Simulation summary

## HfTi$_{2}$V$_{6}$Mn$_{3}$ [Immm]
PET-OMat-S (machine-learned potential) results
volume: 13.8 Å³ per atom

## Ta$_{2}$VMoC$_{4}$ [R3m]
SevenNet-l3i5 (machine-learned potential) results
volume: 10.6 Å³ per atom

## Cs2CdGeS4 [I-4]
SCAN+rVV10 results
volume: 30.0 Å³ per atom

## RbAs [Cmcm]
GGA-PBEsol results
volume: 34.2 Å³ per atom
measured: RbAs (P212121): volume = 34.27 Å³/atom (diffraction)

## InGa$_{3}$Te$_{3}$S [P3m1], +1% biaxial strain in the (0001) plane
r²SCAN+D3(BJ) results
volume: 29.9 Å³ per atom

## K$_{2}$MnCl$_{5}$Br [I4mm]
GGA-PBEsol results
volume: 25.4 Å³ per atom

## MgAl$_{2}$Se$_{4}$ [I$\bar{4}$2m]
GGA-PBEsol results
volume: 24.7 Å³ per atom

## Ti$_{2}$CuGe [P4/mmm], +1% biaxial strain in the (001) plane
GGA-PBEsol results
volume: 14.4 Å³ per atom

## CdZnSeTe [R3m]
GGA-PBEsol results
volume: 28.0 Å³ per atom

## ScIrZn2 [I4/mmm]
GGA-PBEsol results
volume: 14.9 Å³ per atom

## TiPd$_{7}$ [Fm$\bar{3}$m], +3% biaxial strain in the (001) plane
r²SCAN results
volume: 15.1 Å³ per atom

## CuPdSn$_{8}$ [C222]
DFT-LDA results
volume: 22.9 Å³ per atom